{"compound": "hexagonal Ni4GeSi", "space_group": "P-6m2", "method": "DFT (PBEsol)", "DOS near EF (about ±0.2 eV) [states/eV per atom]": 0.588}
{"compound": "rhombohedral GeSi4", "space_group": "R-3m", "system": "-0.5% biaxial strain in the (0001) plane", "method": "GFN1-xTB (tight binding)", "theoretical band gap Eg [eV]": 0.41, "expt.": "Si0.8Ge0.2 (alloy, amorphous): optical gap = 1.62 eV (film, hydrogenated (a-Si1-xGex:H), glow discharge)"}
{"compound": "rhombohedral Hf3V2N5", "space_group": "R-3m", "system": "+1% biaxial strain in the (0001) plane", "method": "rev-vdW-DF2", "DOS near EF (about ±0.2 eV) [states/eV per atom]": 0.505}
{"compound": "cubic RbOs2O6", "space_group": "Fd-3m", "method": "RPBE", "remark": "doubtful: it includes the strain energy of another functional's geometry", "heat of formation [eV/atom]": -1.24}
{"compound": "hexagonal PdNiAs", "space_group": "P-62m", "method": "optB88-vdW", "DOS near EF (about ±0.2 eV) [states/eV per atom]": 0.685}
{"compound": "hexagonal Ni2AgIn", "space_group": "P-6m2", "method": "DFT (PBEsol)", "lattice parameter along the a axis [Å]": 5.004, "c-axis lattice parameter [Å]": 8.753, "density ρ [g cm⁻³]": 8.927, "avg. NN distance rNN [Å]": 2.556, "minimum first-shell distance around In [Å]": 2.597, "largest In–ligand distance in the first coordination shell [Å]": 3.235}
{"compound": "orthorhombic NaLiTa2O6", "space_group": "Cmmm", "method": "rSCAN", "atomic volume [Å³/atom]": 11.6}
{"compound": "D022 NbGa3", "method": "PET-MAD-S 1.6 (machine-learned potential)", "wavenumber of the lowest-lying optical phonon at the Brillouin zone centre (negative if imaginary) [cm-1]": 92.67}
{"compound": "eta-carbide W4Co2C", "method": "DFT (PBE)", "net magnetization [μB per atom]": 0.00}
{"compound": "hexagonal gallium selenide", "space_group": "P6_3/mmc", "system": "+3% biaxial strain in the (11-20) plane", "method": "rev-vdW-DF2", "DOS near EF (about ±0.2 eV) [states/eV per atom]": 0.317, "strain energy [meV/atom]": 16.26, "average in-plane stress (tensile positive) [GPa]": 3.563}
{"compound": "B-tantalum pentoxide", "method": "HSE06@PBE", "theoretical band gap Eg [eV]": 5.01, "expt.": "Ta2O5 (Amm2): band gap = 4.0 eV (powder, diffuse reflectance)"}
{"compound": "A15 V3Ge", "method": "r2SCAN meta-GGA", "remark": "doubtful: the average over energy may be far from the value at the Fermi level itself, and can even change the other way", "DOS near EF (about ±0.2 eV) [states/eV per atom]": 1.407}
{"compound": "Al2SbAs", "space_group": "P3m1", "method": "HSE06 hybrid DFT", "theoretical band gap Eg [eV]": 0.97}
{"compound": "pyrochlore AgTaO3", "space_group": "Fd-3m", "system": "+2.4% biaxial strain in the (110) plane, other dimensions held", "method": "r2SCAN meta-GGA", "remark": "doubtful", "mh* (harmonic average over directions) [m₀]": 1.126, "strain energy [meV/atom]": 16.28}
{"compound": "trigonal Ge2Sc2Te5", "space_group": "P-3m1", "system": "+1.2% biaxial strain in the (0001) plane", "method": "DFT (PBE)", "theoretical band gap Eg [eV]": 0.77}
{"compound": "Ta3SbO10", "space_group": "Pm", "system": "+0.8% uniaxial strain along [100]", "method": "DFT (PBEsol)", "remark": "doubtful", "electron effective mass m* [m₀]": 1.27}
{"compound": "Hg2PBr", "space_group": "R3m", "method": "PBE+D3", "DOS near EF (about ±0.2 eV) [states/eV per atom]": 0.131}
{"compound": "monoclinic WReS4", "space_group": "P2_1/m", "system": "at 2 GPa", "method": "r2SCAN+D3(BJ)", "largest W–ligand distance in the first coordination shell [Å]": 2.750, "relative volume change [%]": -3.992}
{"compound": "Si11GeN16", "space_group": "P1", "method": "r2SCAN meta-GGA", "largest N–ligand distance in the first coordination shell [Å]": 1.836}
{"compound": "tetragonal TiVO4", "space_group": "P-42_1m", "method": "DFT (PBEsol)", "DOS near EF (about ±0.4 eV) [states/eV per atom]": 0.395, "degree of spin polarisation around EF [%]": 81.15, "maximum local spin moment [μB]": 0.925}
{"compound": "MoSiC2", "space_group": "R3m", "method": "PET-OMat-S (machine-learned potential)", "bulk modulus B [GPa]": 202}
{"compound": "rhombohedral Zn2TiGeO6", "space_group": "R3", "method": "rigid-ion Morse (force field)", "wavenumber of the lowest-lying optical phonon at the Brillouin zone centre (negative if imaginary) [cm-1]": 146.2}
{"compound": "tetragonal BaCaVO4", "space_group": "I4mm", "method": "r2SCAN meta-GGA", "remark": "doubtful: it includes the strain energy of another functional's geometry", "heat of formation [eV/atom]": -2.94}
{"compound": "hexagonal Cr3Co3Bi2", "space_group": "P-6m2", "method": "DFT (PBEsol)", "DOS near EF (about ±0.2 eV) [states/eV per atom]": 1.099, "degree of spin polarisation around EF [%]": -24.23, "maximum local spin moment [μB]": 0.859}
{"compound": "cubic Al3Fe", "space_group": "Pm-3m", "system": "-3.6% biaxial strain in the (110) plane", "method": "DFT (PBEsol)", "remark": "doubtful", "DOS near EF (about ±0.2 eV) [states/eV per atom]": 0.757, "average Fermi velocity [10⁵ m/s]": 3.490}
{"compound": "orthorhombic SrPbTiSnO6", "space_group": "Pmmm", "system": "at 2.5 GPa", "method": "PW91", "theoretical band gap Eg [eV]": 2.72}
{"compound": "rhombohedral barium titanate", "system": "-0.8% biaxial strain in the (0001) plane", "method": "rigid-ion Morse (force field)", "remark": "doubtful", "strain energy [meV/atom]": 1.998, "average in-plane stress (tensile positive) [GPa]": -3.151}
{"compound": "TiSnS4", "space_group": "Pc", "system": "+1.2% biaxial strain in the (001) plane", "method": "DFT-LDA", "atomic volume [Å³/atom]": 18.7}
{"compound": "cubic MoIr", "space_group": "Pm-3m", "method": "PET-OMAD-S (machine-learned potential)", "atomic volume [Å³/atom]": 15.0, "expt.": "MoIr (Pmma): volume = 14.64 Å³/atom (diffraction)"}
{"compound": "orthorhombic W3Mo2Si10", "space_group": "Fmmm", "method": "r2SCAN meta-GGA", "DOS near EF (about ±0.4 eV) [states/eV per atom]": 0.095}
{"compound": "orthorhombic GaAlN2", "space_group": "Pmn2_1", "method": "DFT (PBEsol)", "heat of formation [eV/atom]": -1.07}
{"compound": "B2 VRu", "space_group": "Pm-3m", "method": "DFT (PBEsol)", "bulk modulus B [GPa]": 281}